Simulation summary

In7CCl12 (R-3)
functional: PBE+D3(BJ)
calculated band gap: 0.00 eV

rhombohedral Na2Li2OSe (R-3m, #166), with the lattice vectors of Na2Li2OTe
functional: HSE06@PBE
calculated band gap: 2.00 eV

SnIn2Te4, nanosheet, with the lattice vectors of SnSc2Te4
functional: DFT-PBE
calculated band gap: 0.00 eV

monoclinic ordered Al0.5Ga1.5O3 (Cm, #8), -0.75% biaxial strain parallel to (001)
functional: DFT-PBEsol
calculated band gap: 2.70 eV
lab value: Al0.5Ga1.5O3 (alloy, monoclinic beta, C2/m): band gap 5.15 eV (film, XPS energy loss onset)

ZrMo2O8, nanosheet, in-plane εxx = εyy = +2%
functional: PBE+D2
calculated band gap: 3.27 eV

Mn (Fm-3m), at 6 GPa
functional: DFT-PBE
remark: doubtful
calculated band gap: 0.00 eV
lab value: Mn (β, P4132) at ambient pressure: band gap 0 eV (metallic, no gap)

cubic BaSe (Fm-3m, #225), with the lattice vectors of BaTe
functional: DFT-PBEsol
calculated band gap: 2.08 eV
lab value: unstrained BaSe (NaCl type, Fm-3m): band gap 3.42 eV (single crystal, 2 K, indirect, X conduction band to Γ valence band)

orthorhombic Fe2Pt3Ni3 (Pmm2, #25), +2.4% biaxial strain parallel to (001)
functional: DFT-PBEsol
calculated band gap: 0.00 eV

trigonal ordered Ga0.25Al0.75N (P3m1, #156), +1.5% biaxial strain parallel to (0001)
functional: PBE0@PBE
calculated band gap: 5.21 eV
lab value: Ga0.25Al0.75N (alloy, P63mc): band gap 5.2 eV (film, doped, 295 K, photoluminescence)

trigonal Nb2VCN2 (P-3m1, #164)
functional: DFT-PBE
calculated band gap: 0.00 eV

trigonal Mg3Sb2
functional: GW (G0W0@PBE)
calculated band gap: 0.57 eV
lab value: band gap 0.82 eV (0 K)

InAlN2 (R3m)
functional: GW (G0W0@PBEsol)
calculated band gap: 1.58 eV
lab value: Al0.5In0.5N (alloy, wurtzite, P63mc): optical gap 2.56 eV (film, sputtered on sapphire, degenerate n-type 10^20-10^21 cm-3, Burstein-Moss shifted)

Hf2Ti3VN6 (Cm), +0.5% uniaxial strain along [001]
functional: DFT-PBE
calculated band gap: 0.00 eV

orthorhombic ordered Sn0.25Ge0.25Si0.5O2 (Imm2, #44), 5 GPa
functional: PBE0@PBE
calculated band gap: 5.52 eV

β-Mn2V2O7 (C2/m, #12)
functional: B3LYP
calculated band gap: 1.77 eV
lab value: band gap 1.75 eV (beta, monoclinic thortveitite-like, powder, UV-vis diffuse reflectance)

orthorhombic ordered Ta0.5Nb1.5CN (Pmm2, #25), (001) biaxial strain, ε∥ = +1.5%, ε⊥ = 0
functional: LAK
calculated band gap: 0.00 eV